Simulation summary

crystal, symmetry, system, expt., functional, remark, result
ordered BaZr0.5Ti0.5O3, Fm-3m, "neutral interstitial copper (Cu(i)), 30-atom host supercell", -, r²SCAN, -, maximum host-atom displacement 0.486 Å
HfSc2Ge2, P4/mbm, -, -, GGA-PBEsol, -, second-order elastic constant C33 134.9 GPa; second-order elastic constant C44 80.99 GPa; νH 0.229; aggregate compressional wave velocity VP 5.163 km/s; polycrystalline transverse sound velocity 3.063 km/s; θD from the mean sound velocity 378.3 K
NaC (010) surface, Immm, 16.2 Å thick, -, HLE17, -, E_vac − E_VBM 6.38 eV
Sr2NaO6At, Fm-3m, -, -, HSE, -, atomic volume 14.3 Å³/atom
KGeNO, Pca21, "(100) surface, 5.7 Å film", -, LDA, -, E_vac − E_VBM 4.25 eV
In3Al2AsSb4, C2, "(100) surface, 5.0 Å film", -, HISS, -, conduction band minimum below the vacuum level 3.72 eV
Ni4Pt5, C2/m, -, -, r²SCAN, -, shortest nearest-neighbor distance 2.616 Å
ordered In0.125Ga0.25Al0.625As, Cm, "substitutional zinc on the aluminum site (ZnAl) (site 1 of 5), 1/10 substitution", -, PET-OMAD-S+D3(BJ) (machine-learned potential), -, energy of substitution 0.87 eV
ilmenite-type TiNiO3, -, -, "ordered moment = 2.2 μB (trigonal, for Ni, 4.2 K)", HSE, not the ground state, calculated largest eigenvalue gap in the neighborhood of the Fermi level 4.079 eV; calculated gap between the highest occupied and lowest unoccupied levels 4.079 eV; maximum spin magnetic moment on a single atom 1.740 μB
ScGaN2, C2/m, "(010) surface, 7.7 Å film", -, r²SCAN, doubtful: the cell's symmetry or starting geometry may have kept it from a lower structure, average nearest-neighbor distance 2.059 Å; slab thickness d between the centres of the outermost atoms 6.117 Å; shortest nearest-neighbor distance 1.979 Å
Mg3Rb2GeP4, C222, "neutral interstitial hydrogen (H(i)), 30-atom host supercell", -, PBEsol+D3(BJ), -, calculated largest eigenvalue gap in the neighborhood of the Fermi level 0.798 eV; calculated gap between the highest occupied and lowest unoccupied levels 0.000 eV
Ti3Se4 (010) surface, C2/m, 8.7 Å thick, "bulk Ti3Se4 (C2/m): band gap = 0 eV (metallic, no gap)", GGA-PBEsol, -, calculated band gap Eg 0.00 eV